DFT results

* WV2SnS8 (P2/m): optB86b-vdW (remark: doubtful: it includes the strain energy of another functional's geometry) formation energy -0.73 eV/atom
* C8H10N2O6 (P1), +1.2% uniaxial strain along [100]: SOGGA mean electron effective mass 5.26 m_e
* Mn7Pb (Fm-3m), on the lattice of Mn7Ge: DFT (r2SCAN) (remark: doubtful) net magnetic moment 3.21 μB/atom
* BaCrF6 (Fm-3m), spins up-up-down: DFT (r2SCAN) volume 21.5 Å³/atom; vs expt.: BaCrF6 (R-3m): volume 13.83 Å³/atom (diffraction)
* BaPb2Ag3O6 (C2/m): MACE-MPA-0 (machine-learned potential) (remark: without LO-TO splitting) highest zone-center phonon frequency 443 cm-1
* C10H10Br4N2Pt (C2/m): r2SCAN-L calculated smallest direct gap 0.647 eV
* strontium tetrasulfide (C2/c): DFT (PBEsol) density 3.342 g/cm³, mean distance to the nearest neighbour 2.209 Å, lattice constant a 6.054 Å, lattice constant b 9.406 Å, lattice constant c 7.535 Å, β of the conventional cell 90.19 °
* HgMgGe2P4 (I-4), +1.2% uniaxial strain along [001]: SevenNet-0+D3(BJ) (machine-learned potential) energy relative to the unstrained cell 0.311 meV/atom, uniaxial stress, positive in tension 0.381 GPa
* Cu4HgS5 (I-4): DFT (PBEsol) density of states within about 0.2 eV of the Fermi level 0.711 states/eV per atom
* CuTi2Sb3 (P-4m2), +5.4% shear strain between [100] and [001]: DFT (LDA) calculated band gap 0.00 eV
* Ni3Pd3Co4 (P3m1), -2% uniaxial strain along [11-20]: DFT (PBEsol) net magnetic moment 0.98 μB/atom
* Bi2Ag (P-3m1): DFT (PBEsol) density of states within about 0.2 eV of the Fermi level 0.636 states/eV per atom, mean Fermi velocity 8.045 10⁵ m/s
* Sc4PtAg3 (P4/mmm): WC density of states within about 0.2 eV of the Fermi level 0.822 states/eV per atom
* SnCoMg2 (P63/mmc): PBEsol+DMFT largest lasting moment of a d shell in the paramagnet 0.198 μB, largest instantaneous moment of a d shell 1.318 μB, mass enhancement of the quasiparticles 1.369
* CaAuGa6 (P4/mmm), +1.5% biaxial strain in the (001) plane: DFT (PBEsol) energy relative to the unstrained cell 1.489 meV/atom, mean in-plane stress, positive in tension 0.820 GPa
* Al3Mo2 (I4/mmm), at 3 GPa: hybrid DFT (HSE06) volume 14.9 Å³/atom
* Al3MgEu (I-4m2): HISS density of states within about 0.2 eV of the Fermi level 0.207 states/eV per atom, spin polarisation near the Fermi level -7.20 %, shear modulus (Hill average) 43.22 GPa, Young's modulus (Hill average) 101.7 GPa, elastic constant C11 90.99 GPa, elastic constant C12 30.90 GPa
* CsCuGeF6 (P312): DFT (r2SCAN) (remark: without LO-TO splitting) highest zone-center phonon frequency 592 cm-1
* Zn4CdMgP4 (C2/m): MACE-MPA-0 (machine-learned potential) volume 18.5 Å³/atom
* Ge2Si (P-62m): DFT (r2SCAN) formation energy 0.60 eV/atom
* Nb2NiS4Se2 (C2/m), +1.2% shear strain between [001] and [010]: HSE06+D3(BJ) calculated band gap 0.00 eV
* ScV2 (P6/mmm), +1% biaxial strain in the (0001) plane: rSCAN volume 16.6 Å³/atom
* YAuSi (P63/mmc): rev-vdW-DF2 density of states within about 0.2 eV of the Fermi level 0.391 states/eV per atom
* Ni5Si (C2/m), on the lattice of Cu5Si: DFT (r2SCAN) density of states within about 0.2 eV of the Fermi level 0.925 states/eV per atom, spin polarisation near the Fermi level -54.08 %, largest spin moment on one atom 0.514 μB